Lattice constant a: theory against experiment

### tetragonal BaCoS2
| source | value | notes |
|---|---|---|
| r²SCAN | 4.477 Å | calculated |
| expt. | 4.568 Å | diffraction |

### LiZnPS4 (I-4)
| source | value | notes |
|---|---|---|
| PBE | 5.817 Å | calculated |
| r²SCAN | 5.76 Å | calculated |
| PBEsol | 5.723 Å | calculated |
| expt. | 5.738 Å | diffraction |

### CaGaN (P4/nmm)
| source | value | notes |
|---|---|---|
| PBEsol | 3.534 Å | calculated |
| PBE | 3.591 Å | calculated |
| r²SCAN | 3.561 Å | calculated |
| expt. | 3.57 Å | Z phase, filled θ-CuTi type |

### BeAlB (F-43m)
| source | value | notes |
|---|---|---|
| r²SCAN | 4.95 Å | calculated |
| PBEsol | 4.942 Å | calculated |
| expt. | 4.93 Å | MgAgAs type |

### 6H hexagonal perovskite Ba3Cr2MoO9
| source | value | notes |
|---|---|---|
| PBE+U | 5.764 Å | calculated |
| expt. | 5.72 Å | hexagonal BaTiO3 type |

### Sc2VIr5B2 (P4/mbm)
| source | value | notes |
|---|---|---|
| PBE | 9.291 Å | calculated |
| r²SCAN | 9.362 Å | calculated |
| expt. | 9.29 Å | diffraction |

### MgNi3C (Pm-3m)
| source | value | notes |
|---|---|---|
| LDA | 3.732 Å | calculated |
| PBE | 3.819 Å | calculated |
| PBEsol | 3.773 Å | calculated |
| expt. | 3.806 Å | cubic antiperovskite, powder |
| expt. | 3.812 Å | cubic anti-perovskite |

### Sr5Ta4O15 (P-3m1)
| source | value | notes |
|---|---|---|
| HSE06 | 5.662 Å | calculated |
| expt. | 5.67 Å | Ba5Ta4O15 type |
| expt. | 5.646 Å | powder XRD |